Compound, Space group, Case, observed, Functional, Result
tetragonal magnesium hafnium nitride MgHf4N5, No. 87, -, -, PBEsol, density 12.00 g/cm³; energy above competing phases 11 meV/atom; states at Fermi level 0.20 per eV per atom
Ta4BTe8, Pbam, interstitial C, -, r2SCAN+rVV10, volume that one added C atom takes up 28.1 Å³; change of the cell's net moment with one C atom added 0.00 μB
Y2Ni2In, Cmmm, -, -, r2SCAN, energy of formation -0.54 eV per atom
(10-13) trigonal scandium hafnium nitride ScHf2N3 surface, No. 164, -, -, r2SCAN, surface energy 1.96 J/m²
Cu2CdGeTe2Se2, C2, -, -, HSE06, calculated least direct gap 0.79 eV
AgAl3As2Te2, P-4m2, -, -, r2SCAN, electronic permittivity by r2SCAN 8.01
monoclinic strontium aluminum germanide Sr3AlGe2, No. 12, -, -, r2SCAN, shear modulus 17 GPa; Young's modulus 42 GPa
hexagonal yttrium oxysulfide, -, -, band gap = 4.8 eV, G0W0 with spin-orbit coupling, calculated band gap 4.87 eV
(20-23) delta′-niobium nitride surface, No. 194, -, -, r2SCAN, surface energy 2.66 J/m²
tetragonal intermetallic Pd5GaAl2, No. 139, -, -, r2SCAN, mean energy of a set of vacancies 0.50 eV
orthorhombic gadolinium vanadium oxide GdV2O4, No. 62, -, -, HSE06, calculated band gap 0.76 eV
orthorhombic sodium gold antimonide Na2AuSb, No. 63, -, -, r2SCAN+rVV10, energy of formation -0.52 eV per atom